We ran PBEsol on β-nickel monoaluminide and found that its energy of formation is -0.7 eV per atom. Experiment gives it a formation enthalpy of -118.5 kJ/mol (298 K).

We ran r2SCAN on LaScPt2Zn (I-4m2, No. 119) (-3% (001) biaxial strain) and found that its volume is 20 Å³ per atom.

When Mo2CrS2Se4 (P3m1, No. 156) is calculated with LDA (remark: not the ground state; doubtful), the energy of formation is -0.8 eV per atom.

We ran HSE06 on BaMgAg2In (I-4m2, No. 119) and found that its lowest optical phonon at the zone centre (negative if imaginary) is 69.49 cm⁻¹.

We ran MACE-MPA-0 (machine-learned potential) on TiPt6Pd (P4/mmm) (-2% biaxial strain in the (001) plane) and found that its energy relative to the unstrained cell is 9.969 meV/atom and its mean in-plane stress, positive in tension is -5.468 GPa.

When CaSc2TiO6 (R3, No. 146) is calculated with AM05, the calculated band gap is 3.4 eV.

We ran EAM (force field) on Au3AgCu2 (P4/mmm, No. 123) and found that its shear modulus (Hill average) is 36.36 GPa, its Young's modulus (Hill average) is 99.86 GPa, its elastic constant C11 is 201.3 GPa, its elastic constant C12 is 93.98 GPa, its elastic constant C13 is 118.7 GPa and its elastic constant C33 is 135.1 GPa.

We ran PBEsol on Y4Te3S4 (C2/m, No. 12) (remark: doubtful) and found that its hole mass (harmonic mean over directions) is 0.467 m_e.

When MgLaNi4 (F-43m, No. 216) is calculated with PBEsol+DMFT, the largest lasting moment of a d shell in the paramagnet is 0.129 μB, the largest instantaneous moment of a d shell is 1.000 μB and the mass enhancement of the quasiparticles is 1.626.

When LaPdBi2 (P4/nmm, No. 129) is calculated with SevenNet-l3i5 (machine-learned potential), the elastic constant C44 is 14.96 GPa, the Poisson's ratio (Hill average) is 0.359, the longitudinal speed of sound in a polycrystal is 2.790 km/s, the transverse speed of sound in a polycrystal is 1.309 km/s and the elastic Debye temperature is 144.8 K.

We ran HSE06 on MgZr3N (Pmmm, No. 47) (remark: without LO-TO splitting) and found that its top optical phonon is 588 cm⁻¹.

We ran HSE06 on strontium monoaluminate (SrAl2O4) (P21, No. 4) and found that its energy of formation is -3.2 eV per atom. As measured, it has a formation enthalpy of -2325 kJ/mol (298 K, Barin's thermochemical tables).